Calculations on Ag2LiScCl6 [#225] (at the lattice parameters of Na2LiScCl6) with LDA yield a theoretical bandgap energy of 1.28 eV.

With revPBE, we obtain for Li2TaNbO6 [#5] a theoretical bandgap energy of 3.83 eV.

With PBE, we obtain for CoAl [#198] (+3.6% isotropic strain within the (111) plane) a theoretical bandgap energy of 0.00 eV. When unstrained CoAl (Pm-3m) is measured, the band gap is 0 eV (metallic, no gap).

With PBEsol, we obtain for κ-Ga2O3 a theoretical bandgap energy of 2.34 eV. When it is measured, the band gap is 4.9 eV (κ).

Calculations on beta-TeO3 (-3% isotropic strain within the (0001) plane) with r2SCAN yield a theoretical bandgap energy of 1.79 eV. As measured, unstrained TeO3 (R-3c) has an optical gap of 3.1 eV (at an unstated temperature, by diffuse reflectance).

With PBEsol, we obtain for rock salt BaTe [#225] (-4.5% [111] uniaxial strain) a theoretical bandgap energy of 1.23 eV.

With HSE06, we obtain for Sn2ZrTiO6 [#99] (pressure: 8 GPa) (remark: doubtful: the step to a band edge, which was taken from another method's bands, may not hold here) a theoretical bandgap energy of 2.74 eV.

With HSEsol, we obtain for Bi2Te3 [#166] a theoretical bandgap energy of 0.50 eV. In the lab, it shows a band gap of 0.15 eV (tellurobismuthite).

With HSE06, we obtain for CdS [#186] (-0.5% isotropic strain within the (10-10) plane) a theoretical bandgap energy of 2.11 eV. In the lab, unstrained CdS (wurtzite, zincblende) shows a band gap of 2.42 eV (300 K, direct).

Calculations on AlTlS2 [P63/mmc] (on the lattice of ScTlS2) with B3LYP yield a theoretical bandgap energy of 1.27 eV.

With HSEsol, we obtain for Pb2NbTiO6 [P4/mmm] a theoretical bandgap energy of 0.00 eV.

Calculations on HfCoB [P-62m] with optB88-vdW yield a theoretical bandgap energy of 0.00 eV.

Calculations on SnSi3Ge4 [P-43m] with HSE06 yield a theoretical bandgap energy of 0.82 eV.

With B3PW91, we obtain for Al4Te2SeS [P3m1] (+3% biaxial strain in the (0001) plane, other dimensions held) a theoretical bandgap energy of 1.94 eV.

With LDA, we obtain for rock salt FeO (+2% equibiaxial strain in (001), other strain components zero) a theoretical bandgap energy of 0.00 eV.

Calculations on B2NP [P3m1] (+3% uniaxial strain along [0001], other dimensions held) with HSEsol yield a theoretical bandgap energy of 0.85 eV.

With PBE, we obtain for AgTlI2 [P4/mmm] (on the lattice of KTlI2) a theoretical bandgap energy of 1.06 eV.

With HSE06, we obtain for GaAlBN3 [#38] a theoretical bandgap energy of 3.23 eV.

With PBE+rVV10L, we obtain for LiCuInGaO4 [#156] (remark: doubtful: the gap is so narrow that the bands may be crossed or inverted) a theoretical bandgap energy of 0.13 eV.

Calculations on LaYNb2O8 [#3] (-0.75% isotropic strain within the (100) plane) with HSE06@PBE yield a theoretical bandgap energy of 5.38 eV.

With rVV10, we obtain for SrGeMoO6 [#149] a theoretical bandgap energy of 1.76 eV.

With PW91, we obtain for IrNi3Ge2Si2 [#6] a theoretical bandgap energy of 0.00 eV.

With r2SCAN+rVV10, we obtain for h-BN [P63/mmc] (+2.4% biaxial strain in the (0001) plane) a theoretical bandgap energy of 3.91 eV. In the lab, unstrained BN (hexagonal, P63/mmc) shows a band gap of 5.9 eV.

With r2SCAN, we obtain for TaNbCo6 [#187] (-2.4% [0001] uniaxial strain) a theoretical bandgap energy of 0.00 eV.

With PBE0, we obtain for In2AlSbAs2 [#156] (+1.6% equibiaxial strain in (0001), other strain components zero) a theoretical bandgap energy of 0.00 eV.

With HSE06@PBE, we obtain for SnSiO4 [Cmmm] a theoretical bandgap energy of 3.66 eV.

Calculations on wurtzite BP (+3% axial strain along [11-20] at fixed cross-section) with HSE06 yield a theoretical bandgap energy of 1.43 eV. In the lab, unstrained BP (F-43m) shows a band gap of 2.0 eV (300 K).

With r2SCAN+D3(BJ), we obtain for Ga4Te2SeS [#156] (-2.4% isotropic strain within the (0001) plane) a theoretical bandgap energy of 0.59 eV.

Calculations on ZrNi4Zn [#216] with PBE yield a theoretical bandgap energy of 0.00 eV.

Calculations on PbSiC2 [#156] (-1.5% isotropic strain within the (10-10) plane) with HSE06@PBE yield a theoretical bandgap energy of 1.46 eV.

With HSE06, we obtain for CaTe [Fm-3m] (on the lattice of PbTe) a theoretical bandgap energy of 2.58 eV. When unstrained CaTe (Fm-3m) is measured, the optical gap is 4.1 eV.

With PBE, we obtain for Ga2AlAs3 [#156] a theoretical bandgap energy of 0.52 eV.